formula; space group; system; method; remark; result; measured
rhombohedral MgCu2Zn3O6; R3; -; SevenNet-l3i5 (machine-learned potential); -; "shear modulus (Hill average) 20.70 GPa; Young's modulus (Hill average) 58.57 GPa; elastic constant C11 149.6 GPa; elastic constant C12 114.3 GPa; elastic constant C13 92.95 GPa; elastic constant C33 135.8 GPa"; -
8H-SiC; P6_3mc; +2% biaxial strain parallel to (0001); PET-OMAD-S (machine-learned potential); -; volume 10.7 Å³/atom; unstrained SiC (8-layer polytype, P63mc): volume 10.34 Å³/atom (diffraction)
rutile (TiO2); -; -1.5% biaxial strain parallel to (001); DFT (PBE); -; "energy relative to the unstrained cell 5.197 meV/atom; mean in-plane stress, positive in tension -5.446 GPa"; -
orthorhombic LuSbO4; P2_12_12; -; SevenNet-0+D3(BJ) (machine-learned potential); -; "shear modulus (Hill average) 61.53 GPa; Young's modulus (Hill average) 163.5 GPa; Poisson's ratio (Hill average) 0.329; longitudinal speed of sound in a polycrystal 5.488 km/s; transverse speed of sound in a polycrystal 2.772 km/s; elastic Debye temperature 399.0 K"; -
rock-salt AgBr; Fm-3m; -; r2SCAN meta-GGA; -; "hole mass (harmonic mean over directions) 0.578 m_e; shear modulus (Hill average) 10.12 GPa; Young's modulus (Hill average) 28.27 GPa; elastic constant C11 67.26 GPa; elastic constant C12 34.99 GPa"; "hole mass 0.79 m_e (single crystal, polaron mass; one of two values from band anisotropy, cyclotron resonance), shear modulus 8.7 GPa (isotropic-solid value), Young's modulus 24.7 GPa, C11 56.3 GPa (cubic, single crystal, 298 K), C12 32.8 GPa (cubic, single crystal, 298 K)"
monoclinic Pb3C2Ge; Cm; -; MACE-MPA-0 (machine-learned potential); -; "shear modulus (Hill average) 16.14 GPa; Young's modulus (Hill average) 44.15 GPa; Poisson's ratio (Hill average) 0.368; longitudinal speed of sound in a polycrystal 2.970 km/s; transverse speed of sound in a polycrystal 1.357 km/s; elastic Debye temperature 160.8 K"; -
hexagonal ZnSiN2; P-6m2; at a pressure of 3 GPa; r2SCAN+D3(BJ); -; "density of states within about 0.2 eV of the Fermi level 0.246 states/eV per atom; mean Fermi velocity 5.330 10⁵ m/s"; -
cubic Mg2Si; Fm-3m; -; HSE06 hybrid DFT; -; calculated smallest direct gap 2.577 eV; smallest direct gap 2.17 eV (roughly, at 77 K, by reflectivity)
Co3Ag3Sn2; R3m; spins ferromagnetic; r2SCAN meta-GGA; -; "density of states within about 0.2 eV of the Fermi level 0.664 states/eV per atom; spin polarisation near the Fermi level -56.46 %; largest spin moment on one atom 1.957 μB"; -
monoclinic ordered GeS0.25Te0.75; Pm; +2.25% biaxial strain parallel to (001); DFT (PBE); -; calculated band gap 0.37 eV; -
rhombohedral HgCdSeTe; R3m; -; DFT-LDA; -; lowest optical phonon at the zone centre (negative if imaginary) 24.31 cm⁻¹; -
monoclinic ordered Ge0.5Si0.5O2; P2_1/c; +1.5% uniaxial deformation along [001]; r2SCAN meta-GGA; -; electron effective mass 0.38 m_e; -
cubic Mg2AgCd; Fm-3m; -; SCAN; -; volume 18.7 Å³/atom; -
monoclinic YAl3O6; C2/m; -; MACE-MPA-0 (machine-learned potential); without LO-TO splitting; highest zone-center phonon 843 cm-1; -
orthorhombic ordered HgS0.25Te0.75; Pmm2; -; r2SCAN meta-GGA; -; lowest optical phonon at the zone centre (negative if imaginary) 10.68 cm⁻¹; -
SiP; -; two-dimensional (2D) nanosheet, biaxial in-plane strain ε = -2%; HSE06@PBE; -; electron affinity 3.57 eV; -
rock-salt ZnS; -; -; rev-vdW-DF2; -; mean Fermi velocity 4.038 10⁵ m/s; -
monoclinic LaLuS3; C2/m; -; r2SCAN meta-GGA; -; "density 5.506 g/cm³; mean distance to the nearest neighbour 2.707 Å; lattice constant a 16.09 Å; lattice constant b 4.525 Å; lattice constant c 7.613 Å; β of the conventional cell 116.9 °"; -
orthorhombic LiNi3Cu3Sn; Amm2; -2.4% biaxial strain parallel to (100); r2SCAN meta-GGA; -; "lattice constant a 4.257 Å; lattice constant b 5.062 Å; lattice constant c 8.825 Å; density 8.598 g/cm³; mean distance to the nearest neighbour 2.475 Å; shortest distance from Cu to its first shell of neighbours 2.453 Å"; -
tetragonal SnHfO2S; P4/mmm; at a pressure of 6 GPa; r2SCAN meta-GGA; -; change in volume -4.316 %; -
orthorhombic AgLiO; Cmme; -; DFT (PBEsol); -; calculated band gap 0.95 eV; -
orthorhombic PdSeS; Pca2_1; -1.5% biaxial strain parallel to (001); rVV10; -; "lattice constant a 7.476 Å; lattice constant b 5.765 Å; lattice constant c 5.798 Å; density 5.780 g/cm³; mean distance to the nearest neighbour 2.311 Å; shortest distance from Pd to its first shell of neighbours 2.371 Å"; -
h-MgO; P63/mmc; -; GW (G₀W₀@PBE); -; calculated band gap 5.48 eV; MgO (phase not stated): band gap 7.8 eV (bulk value, approximate)
orthorhombic ordered Si0.5Ge0.25Sn0.25; Pmm2; +3% biaxial strain parallel to (001); DFT (PBE); -; lowest optical phonon at the zone centre (negative if imaginary) 83.15 cm⁻¹; -
orthorhombic TiVSi2; Cmmm; at a pressure of 4 GPa; PET-MAD-S 1.6 (machine-learned potential); -; volume 13.2 Å³/atom; -
orthorhombic ordered ScGe0.5Si0.5; Amm2; +0.5% biaxial strain parallel to (001); MACE-MPA-0 (machine-learned potential); -; "energy relative to the unstrained cell 0.665 meV/atom; mean in-plane stress, positive in tension 1.132 GPa"; -
rhombohedral GaSbTe3; R3m; -; PBE+D3(BJ); -; volume 28.6 Å³/atom; -
orthorhombic ZrSnHf2Si4O16; Immm; -3.6% biaxial strain in (001), no Poisson relaxation; DFT (PBE); -; electron effective mass 0.73 m_e; -
rhombohedral CaCN2; R-3m; +1.2% uniaxial deformation along [11-20]; PET-OMat-S (machine-learned potential); -; "energy relative to the unstrained cell 0.505 meV/atom; uniaxial stress, positive in tension 0.906 GPa"; -
rhombohedral Ti2Si3C3Sn2; R3m; -; DFT-LDA; -; "lattice constant a 3.129 Å; lattice constant c 52.86 Å; density 5.040 g/cm³; mean distance to the nearest neighbour 2.121 Å"; -
orthorhombic Ni5CuAl6; Cmmm; shear strain of +3.6% between the [001] and [100] directions; DFT-LDA; -; density of states within about 0.4 eV of the Fermi level 0.345 states/eV per atom; -
rhombohedral BaAs2V2O8; R-3; -; PBE+U; -; volume 14.1 Å³/atom; -